Calculated properties

Crystal  Symmetry  System  Functional  Remark  Result  observed
BaCdAu$_{2}$As$_{2}$  P-3m1, no. 164  -  PET-OMat-S (machine-learned potential)  -  elastic constant C$_{11}$ 115.4 GPa; elastic constant C$_{12}$ 60.09 GPa; elastic constant C$_{13}$ 37.43 GPa; elastic constant C$_{33}$ 58.00 GPa; elastic constant C$_{44}$ -17.97 GPa  -
La$_{2}$Mn$_{2}$O$_{5}$  Pbam, no. 55  +4.5% shear deformation between [001] and [010]  r2SCAN meta-GGA  -  largest local spin magnetic moment μ$_{spin}$ 3.857 μ_B; energy difference ΔE with respect to the unstrained lattice 5.498 meV per atom; tangential stress 3.030 GPa  -
CaSnTe$_{2}$  P4/mmm, no. 123  -  DFT-LDA  -  V/N 30.3 Å3/atom  -
Co$_{2}$BC$_{3}$  Fmmm, no. 69  -  DFT-LDA  -  DOS within ~0.4 eV of E$_{F}$ 0.711 states/eV per atom  -
Ti$_{5}$Ru$_{3}$  P4/mmm, no. 123  +0.8% isotropic strain within the (100) plane  PET-OMat-S (machine-learned potential)  -  energy difference ΔE with respect to the unstrained lattice 2.068 meV per atom; mean biaxial stress (tension positive) 2.690 GPa  -
MnP-type ZrTe  Pnma, no. 62  at 2 GPa  MACE-MPA-0 (machine-learned potential)  -  V/N 24.0 Å3/atom  ZrTe (Pnma) at ambient pressure: volume = 24.20 Å³/atom (293 K, diffraction)
Cs2SCl2Br4  I4/mmm  -  HLE16  -  effective mass of electrons 1.08 m₀  -
Au2HgSiSeTe3  P1  -  DFT (PBEsol)  doubtful: the gap is so narrow that the bands may be inverted  effective mass of electrons 0.29 m₀  -
MgSnO$_{2}$  Imma, no. 74  -  DFT-LDA  doubtful: it includes the strain energy of another functional's geometry  enthalpy of formation -2.01 eV per atom  -
C$_{6}$H$_{4}$F$_{8}$N$_{2}$O$_{6}$  P-1, no. 2  -1.5% uniaxial deformation along [100], cell otherwise fixed  rVV10  doubtful  directionally averaged hole effective mass (harmonic mean) 7.973 m₀  -
Ga$_{2}$Te$_{3}$  I4$_{1}$md, no. 109  -  DFT (PBEsol)  -  computed minimum direct band gap 1.064 eV  -
Ba4Sr3MgGe4  Pm  on the lattice of Ba4Sr3MgSi4  HSE06 hybrid DFT  -  computed E$_{g}$ 0.47 eV  -
Sb$_{8}$Se$_{5}$STe$_{6}$  Cm, no. 8  -  rev-vdW-DF2  doubtful: the gap is so narrow that the bands may be inverted  effective mass of electrons 0.13 m₀  -
InB$_{3}$P$_{3}$As  Cm, no. 8  -  r2SCAN meta-GGA  -  V/N 15.4 Å3/atom  -
Lu$_{2}$MnIr$_{4}$As$_{3}$  P-4m2, no. 115  -  r2SCAN meta-GGA  not the ground state; doubtful  V/N 17.2 Å3/atom  -
Cu2HgGeS4  Ama2  -  DFT (PBEsol)  -  enthalpy of formation -0.25 eV per atom  -